Calculated properties

Within GGA-PBEsol, Li4PCl (R-3m) is found to have a mean electron effective mass of 0.31 m_e.

Pb3MgSe4 (R-3m) was studied in GFN1-xTB (tight binding), where its bulk modulus equals 81 GPa.

Within r²SCAN, ScAl3C3 (P6_3/mmc) is found to have a computed band gap of 0.28 eV.

CdGeSi2O7 (C2) was studied in SevenNet-0 (machine-learned potential), where its formation energy equals -2.16 eV/atom.

Cd3SSeTe (P3m1) (+3% (0001) biaxial strain, out-of-plane dimension fixed) was studied in PET-OMat-S (machine-learned potential), where its lowest optical phonon at the zone centre (negative if imaginary) equals 30.69 cm⁻¹.

ordered Mg0.25Cd0.25Zn0.5Te (Cm) was studied in SevenNet-0 (machine-learned potential), where its bulk modulus equals 38 GPa.

Within r²SCAN, Ga8P3As5 (P2) (-2.25% uniaxial strain along [100], other dimensions held) is found to have a mean distance to the nearest neighbour of 2.374 Å, a shortest distance from P to its first shell of neighbours of 2.345 Å and a longest distance from P to its first shell of neighbours of 2.371 Å.

HfAl (P-6m2) (+2% axial strain in the [1-100] direction) was studied in PET-OMat-S (machine-learned potential), where its energy relative to the unstrained cell equals 2.022 meV/atom and its uniaxial stress, positive in tension equals 1.831 GPa.

Within PET-OMat-S (machine-learned potential), vaterite calcium carbonate (Ama2 model) (+2% (001) biaxial strain, out-of-plane dimension fixed) is found to have an energy relative to the unstrained cell of 4.592 meV/atom and a mean in-plane stress, positive in tension of 2.784 GPa.

WTaS4 (P-3m1) was studied in PBE+D3(BJ), where its density equals 7.532 g/cm³, its mean distance to the nearest neighbour equals 2.436 Å, its lattice constant a equals 3.228 Å, its lattice constant c equals 24.09 Å and its mean distance from the Ta site to its 6 nearest neighbours equals 2.450 Å.

Within GGA-PBEsol, FeCo4Ni3 (P3m1) (strained +1.8% in shear between [11-20] and [1-100]) is found to have a net magnetic moment of 1.33 μB/atom.

Within GGA-PBE, theta-aluminum(III) oxide (+0.5% axial strain in the [010] direction) is found to have a volume of 9.7 Å³/atom. Measurements on unstrained Al2O3 (C2/m) find a volume of 9.37 Å³/atom (diffraction).

Mg6AlSn (P-6m2) (ε_biax = +0.75% in the (11-20) plane) was studied in DFT-LDA, where its density of states within about 0.2 eV of the Fermi level equals 0.358 states/eV per atom.

An atomically thin sheet of CaSnO2 was studied in HSE06@PBE, where its ionization energy equals 4.46 eV.

hexagonal delafossite ScCuO2 (under an applied pressure of 3 GPa) was studied in PW91, where its computed smallest direct gap equals 2.452 eV. In experiments on ScCuO2 (3-layer polytype, R-3m) at ambient pressure, the optical gap is 3.88 eV (powder, UV-vis absorption spectra).

Within GFN1-xTB (tight binding), GaAl5PAs5 (P3m1) (ε_biax = -0.75% in the (0001) plane) is found to have a volume of 17.1 Å³/atom.

SiGe5N8 (Pm) (-0.8% biaxial strain in the (001) plane) was studied in GGA-PBE, where its energy relative to the unstrained cell equals 2.005 meV/atom and its mean in-plane stress, positive in tension equals -2.846 GPa.

cubic barium metatitanate (Pm-3m) was studied in PBEsol+U (remark: doubtful), where its hole mass (harmonic mean over directions) equals 1.143 m_e.

Be3SbBi (Pmm2) was studied in PET-OMat-S (machine-learned potential), where its volume equals 20.0 Å³/atom.

Cs3LaBr6 (Fm-3m) was studied in HSE, where its computed smallest direct gap equals 5.101 eV.

ordered K0.5Li0.5AuS (Amm2) (ε_biax = +1.6% in the (001) plane) was studied in GGA-PBE, where its computed smallest direct gap equals 2.111 eV.

Within GGA-PBEsol, magnesium germanium nitride (MgGeN2) (P3m1) (ε_biax = +3% in the (0001) plane) (remark: without LO-TO splitting) is found to have a highest zone-center phonon frequency of 787 cm-1.

Within r²SCAN, an atomically thin sheet of GeBiSbTe4 (remark: doubtful) is found to have an electron affinity of 4.25 eV.

Within HSE06@PBE, LiBaGaF6 (P-31c) (+0.5% axial strain in the [0001] direction) is found to have a computed smallest direct gap of 8.390 eV.